{"compound": "C5H13O3P", "space_group": "P21/c", "system": "at 1 GPa", "method": "r²SCAN+D3(BJ)", "V/N [Å³ per atom]": 8, "experimental value": "C5H13O3P (P21/c) at ambient pressure: volume = 8.98 Å³/atom (100 K, diffraction)"}
{"compound": "In₂Ga₂Al₃P₇", "space_group": "R3m", "method": "PET-MAD-S 1.6 (machine-learned potential)", "V/N [Å³ per atom]": 22}